In4HgSe3 (#13)
functional: PET-MAD-S 1.6 (machine-learned potential)
lowest optical phonon at the zone centre (negative if imaginary): 35.69 cm⁻¹

Li7Cu (#225)
functional: BEEF-vdW
bulk modulus: 23 GPa

2H delafossite CuAlO2, uniaxially strained by +2.4% along [11-20], zero transverse strain
functional: DFT (PBEsol)
remark: doubtful
hole mass (harmonic mean over directions): 6.110 m_e
lab value: unstrained CuAlO2 (delafossite 3R, R-3m): hole mass 0.9 m_e (single crystal, in the basal plane, 300 K, ARPES)

Ti3Ge (#223)
functional: DFT-LDA
bulk modulus: 146 GPa